Computed values

ZrMo2SnSe8 in P2/m, at 2 GPa / v2-sregTM / theoretical band gap 0.00 eV
ordered Zn0.5Cd0.5O2 in P21/c / PBEsol / shear modulus (Hill average) 49.33 GPa / Young's modulus (Hill average) 132.2 GPa / Poisson's ratio (Hill average) 0.340 / longitudinal speed of sound in a polycrystal 5.780 km/s / transverse speed of sound in a polycrystal 2.846 km/s
PuSb in Fm-3m / PBEsol+SOC / net magnetic moment 2.33 μB per atom [experiment: saturation moment per atom 0.335 μB (magnetization along the easy [100] axis)]
CdClI in P2/m / HSE06+D3 / volume 31.6 Å³ per atom
ordered Sn1.5Si1.5N4 in Pm / PBEsol+D3(BJ) / mean electron effective mass 0.32 electron masses
C2H8ZnN2O4Te2 in P21/c, at a pressure of 8 GPa / r²SCAN+rVV10 / volume 10.5 Å³ per atom
Y4BiSb3 (yttrium bismuth antimonide) in Cmmm / HSE06 / theoretical band gap 0.00 eV
VTiTaGe3 (vanadium titanium tantalum germanide) in Imm2 / rev-vdW-DF2 / formation energy -0.07 eV per atom
CsMnBr3 (cesium manganese bromide) in P63/mmc, +2% biaxial strain in (0001), no Poisson relaxation / PBEsol (remark: not the ground state) / net magnetic moment 1.00 μB per atom
Cu2BiAlSe4 in I-42m, on the lattice of Cu2TlAlSe4 / N12 / theoretical smallest direct gap 0.853 eV
PdTe (palladium telluride) in Fm-3m / PET-OMAD-S (machine-learned potential) / shear modulus (Hill average) 28.00 GPa / Young's modulus (Hill average) 77.40 GPa / energy relative to the P63/mmc structure 97.02 meV/atom / Poisson's ratio (Hill average) 0.382
V-Ir-Co compound V6IrCo in I4/mmm / rMS-RPBEl / density of states within about 0.2 eV of the Fermi level 0.929 states/eV per atom / spin polarisation near the Fermi level 30.52 % / largest spin moment on one atom 1.314 μB